We ran r2SCAN meta-GGA on Ta2V2C3 (C2/m) and found that its formation energy is -0.68 eV/atom.

When Li2HfSe3 (C2/m) is calculated with r²SCAN+rVV10, the formation energy is -1.53 eV/atom.

When AgIn2 (Fm-3m) is calculated with r2SCAN meta-GGA, the formation energy is -0.07 eV/atom.

We ran r2SCAN meta-GGA on CuAl7 (Fm-3m) and found that its formation energy is -0.01 eV/atom.

We ran r2SCAN meta-GGA on La6CoSn2 (Fm-3m) and found that its formation energy is -0.52 eV/atom.

We ran r2SCAN meta-GGA on BaPtAl6 (Imm2) and found that its formation energy is -0.48 eV/atom.

We ran r²SCANh on Mg16Sn15RuO48 (R3) and found that its formation energy is -2.28 eV/atom.

When SrCa26F54 (Fm-3m) is calculated with r2SCAN meta-GGA, the formation energy is -4.26 eV/atom.

We ran rev-vdW-DF2 on Ge3SeS2 (P3m1) and found that its formation energy is -0.28 eV/atom.

We ran r2SCAN meta-GGA on Al12Si (Im-3) and found that its formation energy is 0.13 eV/atom.

When La4Pb3 (I-43d) is calculated with DFT (PBEsol), the formation energy is -0.63 eV/atom. Measurements on it find a formation enthalpy of -489.1 kJ/mol (300 K, direct isoperibol calorimetry).

We ran r2SCAN meta-GGA on CePdAl (P-62m) and found that its formation energy is -0.81 eV/atom.

We ran r²SCAN+rVV10 on BaCu2Ga (R-3m) and found that its formation energy is -0.24 eV/atom.

When Y8Sc23TcO48 (P2) is calculated with r2SCAN meta-GGA, the formation energy is -3.74 eV/atom.

When Hf2ZrN4 (C2/m) is calculated with r2SCAN meta-GGA, the formation energy is -1.84 eV/atom.

When Cd4BeTe5 (I-4) is calculated with r2SCAN meta-GGA, the formation energy is -0.53 eV/atom.